NiAuCu$_2$Sn$_8$ intermetallic [I4/mmm]; HSE; computed energy band gap: 0.00 eV
V3W5 [Im-3m]; r2SCAN+rVV10; computed energy band gap: 0.00 eV
La2Rh2AlSi [P4mm]; r²SCAN; E$_f$: -0.92 eV/atom
LaAlSb$_2$S$_6$ [R3m]; r2SCAN+D3(BJ); crystal density: 4.179 g cm⁻³; average nearest-neighbor distance: 2.645 Å; length of lattice vector a: 3.876 Å; lattice parameter c: 55.12 Å; average distance from the La site to its 6 nearest neighbors: 2.852 Å
In2GaAs2Bi [Cm], on the lattice of In2GaAs2Sb; HSE; computed energy band gap: 0.00 eV
In$_3$As$_2$S [P-3m1]; r²SCAN; DOS near E$_F$ (about ±0.2 eV): 0.183 states/eV per atom; Voigt–Reuss–Hill shear modulus: 37.81 GPa; Hill Young's modulus E$_H$: 96.50 GPa; single-crystal elastic constant C11: 124.2 GPa; single-crystal elastic constant C12: 47.48 GPa; single-crystal elastic constant C13: 45.61 GPa
Ba$_2$SrPbS$_4$ (barium strontium lead sulfide) [P2/m]; r²SCAN; computed energy band gap: 2.56 eV
ZrSn3Te8 [R-3m]; r2SCAN+D3(BJ); computed energy band gap: 0.00 eV
Zr$_2$CO [Pmma], on the lattice of Zr2CN; HISS+SOC; DOS near E$_F$ (about ±0.2 eV): 0.193 states/eV per atom
wurtzite boron phosphide [P6$_3$mc], +0.8% uniaxial strain along [11-20]; vdW-DF3-opt2; atomic volume: 11.8 Å³/atom [experimental value: unstrained BP (F-43m): volume 11.77 Å³/atom (diffraction)]
K$_2$WOCl$_5$ [I4mm], on the lattice of Rb2WOCl5; HSE; computed energy band gap: 0.00 eV
ordered Mg$_{0.4}$Cd$_{0.6}$S [R3m]; HSE; computed lowest direct band-gap energy E$_{dir}$: 2.716 eV
stannite copper cadmium tin selenide, -3.6% biaxial strain in the (100) plane, other dimensions held; r²SCAN; total energy per atom referenced to zero strain: 27.95 meV atom⁻¹; mean in-plane stress σ$_∥$ (positive = tensile): -5.498 GPa
Au$_2$Ga$_2$SeS$_3$ [Cm]; WC (remark: doubtful: it includes the strain energy of another functional's geometry); E$_f$: -0.35 eV/atom
Al$_2$Ga$_2$PAs$_2$Sb [P1]; GFN1-xTB (tight binding); polycrystalline P-wave velocity: 4.827 km s⁻¹; transverse sound velocity v$_t$ of the polycrystalline aggregate: 2.556 km s⁻¹; Debye characteristic temperature from elastic data: 297.0 K
GdGa3O6 [R3], +2.4% uniaxial strain along [0001]; LDA+U; maximum site-projected spin moment: 6.860 μB
CrGe$_2$ (chromium germanide) [I4/mmm]; GGA-PBEsol; single-crystal elastic constant C13: 90.36 GPa; single-crystal elastic constant C33: 304.6 GPa; single-crystal elastic constant C44: 148.7 GPa; Poisson's ratio (Voigt–Reuss–Hill average): 0.189; polycrystalline P-wave velocity: 6.398 km s⁻¹; transverse sound velocity v$_t$ of the polycrystalline aggregate: 3.964 km s⁻¹
Be$_2$Zn$_4$S$_2$TeSe$_3$ [C2]; PET-MAD-S 1.6 (machine-learned potential); E$_f$: -0.86 eV/atom
MgNiAl$_2$ intermetallic [Cmcm]; GGA-PBEsol; DOS near E$_F$ (about ±0.2 eV): 0.356 states/eV per atom; Voigt–Reuss–Hill shear modulus: 46.52 GPa; Hill Young's modulus E$_H$: 119.7 GPa; Poisson's ratio (Voigt–Reuss–Hill average): 0.286; polycrystalline P-wave velocity: 6.506 km s⁻¹; transverse sound velocity v$_t$ of the polycrystalline aggregate: 3.560 km s⁻¹
Rb2NaInF6 [I4/m], +1.2% biaxial strain in the (110) plane; HISS+SOC; computed energy band gap: 8.83 eV
YInNb$_2$O$_8$ (yttrium indium niobium oxide) [P2]; DFT-LDA; electron band mass: 1.85 m₀
Pb$_2$InO$_3$F [P4/nmm]; HISS (remark: doubtful); orientationally averaged effective hole mass (harmonic average): 0.719 m₀
CoCuAl$_2$ intermetallic [Pmc2$_1$]; HSE; atomic volume: 12.3 Å³/atom
γ-TiCu, +1.5% shear strain between [100] and [001]; HISS (remark: without LO-TO splitting); highest phonon wavenumber at q = 0 (without LO–TO splitting): 331 cm⁻¹
Li$_3$SbSe$_4$ [I-42m]; r2SCAN+SOC; E$_f$: -0.90 eV/atom
Hf$_2$CuGa intermetallic [Fm-3m]; HSE; DOS near E$_F$ (about ±0.2 eV): 0.242 states/eV per atom
BaPtSn$_2$Si (barium platinum tin silicide) [I4mm]; GGA-PBEsol; transverse sound velocity v$_t$ of the polycrystalline aggregate: 2.222 km s⁻¹; Debye characteristic temperature from elastic data: 256.2 K
BaMn2Sb2O [P4/mmm]; GGA-PBEsol; crystal density: 6.605 g cm⁻³; average nearest-neighbor distance: 2.500 Å; length of lattice vector a: 3.964 Å; lattice parameter c: 8.109 Å; average distance from the Sb site to its 4 nearest neighbors: 2.768 Å
ordered Ta$_{2.5}$Nb$_{0.5}$C$_2$ [P4/m], at 1.5 GPa; r²SCAN; DOS near E$_F$ (about ±0.2 eV): 0.395 states/eV per atom
Cu2PdZn4 [I4/mmm]; BEEF-vdW; atomic volume: 15.5 Å³/atom
SrGa$_2$O$_4$ (strontium gallate) [P2$_1$]; SevenNet-0+D3(BJ) (machine-learned potential); atomic volume: 14.6 Å³/atom [experimental value: SrGa2O4 (P21/c): volume 14.42 Å³/atom (diffraction)]
TiSi$_3$C$_4$ [R3m], at 16 GPa; GGA-PBEsol; lowest zone-center optical phonon frequency (negative if imaginary): 90.07 cm⁻¹